Simulation summary

Calculations on wurtzite AlSb (#186) with DFT (PBEsol) yield a cell volume per atom of 29.3 A^3/atom. Experimentally, AlSb (F-43m) has a volume of 28.86 Å³/atom (diffraction). With PET-OMAD-S (machine-learned potential), we obtain for CuInO$_{2}$ (#160) ([11$\bar{2}$0] axis strained uniaxially by +0.75%) a cell volume per atom of 13.5 A^3/atom. When unstrained CuInO2 (R-3m) is measured, the volume is 13.60 Å³/atom (diffraction). With MACE-MPA-0 (machine-learned potential), we obtain for ZnCdGaSc$_{3}$O$_{8}$ (#160) a cell volume per atom of 12.5 A^3/atom. With DFT (PBE), we obtain for wurtzite ZnSe a cell volume per atom of 23.6 A^3/atom. When it is measured, the volume is 22.39 Å³/atom (diffraction). With DFT (PBEsol), we obtain for CdZn$_{2}$O$_{3}$ (#44) a cell volume per atom of 13.1 A^3/atom. With LDA+U, we obtain for CrAlO$_{2}$Cl$_{2}$ (#25) ([010] axis strained uniaxially by +3%) a cell volume per atom of 14.9 A^3/atom. With DFT (r2SCAN), we obtain for Ge$_{2}$STe (#123) a cell volume per atom of 23.4 A^3/atom. Calculations on CrFe2 (Fmmm) (+1% biaxial strain in the (001) plane) with SevenNet-l3i5 (machine-learned potential) (remark: doubtful: it relaxed to a cell whose proportions differ from the given one's by over 8%) yield a cell volume per atom of 11.3 A^3/atom. Calculations on WNi$_{2}$Al (#225) with DFT (r2SCAN) yield a cell volume per atom of 12.6 A^3/atom. Calculations on Mo2SSe3 (P3m1) with DFT (LDA) yield a cell volume per atom of 18.9 A^3/atom. With WC, we obtain for SnS2 (I-42d) (remark: doubtful: it relaxed to a cell whose proportions differ from the given one's by over 8%) a cell volume per atom of 27.4 A^3/atom. Calculations on BaSrHfZrO$_{6}$ (#216) with PET-OMAD-S (machine-learned potential) yield a cell volume per atom of 14.2 A^3/atom. Calculations on ZnTiBi$_{2}$ (#156) (-1.2% isotropic strain within the (0001) plane) with PET-OMAD-S (machine-learned potential) yield a cell volume per atom of 27.0 A^3/atom. With DFT (r2SCAN), we obtain for rhombohedral Zn2AsBr (R3m) ([11-20] axis strained uniaxially by +0.75%) a cell volume per atom of 25.7 A^3/atom. With DFT (PBEsol), we obtain for MgZn$_{2}$Te$_{3}$ (#186) a cell volume per atom of 29.7 A^3/atom. With PET-OMat-S (machine-learned potential), we obtain for Ba$_{2}$CrVS$_{6}$ (#164) a cell volume per atom of 22.4 A^3/atom.